formula; symmetry; system; measured; theory; result
Ge2Sb2Se5; Cm; -; -; r²SCAN; mean first-shell distance at the Se site 2.887 Å
HfSi2; Fddd; -; -; WC; average DOS within approximately ±0.2 eV of the Fermi level 0.306 states/eV per atom
tungsten silicide; Fm3̄m; -; -; GGA-PBE; average DOS within approximately ±0.2 eV of the Fermi level 0.778 states/eV per atom
Mg2CuZnO4; P4mm; -; -; GGA-PBE; E_f -1.8 eV atom⁻¹
zabuyelite (dilithium carbonate); -; -1.5% (100) biaxial strain; -; GGA-PBE; "first-shell Li bond distance (max.) 2.025 Å; ε_⊥ (normal to the (100) plane) 1.022 %"
VPbSSe₃; P3m1; using the VSnSSe₃ cell parameters; -; PBE+D3(BJ); net spin moment 0.2 Bohr magnetons per atom
palladium ditelluride; P3̄m1; at 3 GPa; -; GGA-PBE; lowest optical phonon frequency at Γ (imaginary shown as negative) 75.64 cm⁻¹
Nb3AsP2; C2; +1.6% biaxial strain in the (100) plane; -; PET-OMAD-S (machine-learned potential); "ΔE vs. the undeformed cell 7.414 meV atom⁻¹; average in-plane stress (tensile positive) 4.473 GPa"
TiSi₂O₆; C222; -; -; HSE; calculated band gap 6.0 eV
monoclinic NaOH; P21/m; +2% biaxial strain in the (001) plane, other dimensions held; -; HSE; calculated band gap 4.7 eV
Na₂CdSiO₄; C222₁; -; -; MACE-MPA-0 (machine-learned potential); compression modulus 64 GPa
AuIn₂; Fm3̄m; -; volume = 22.91 Å³/atom (diffraction); PET-MAD-S 1.6 (machine-learned potential); mean atomic volume 24 Å3/atom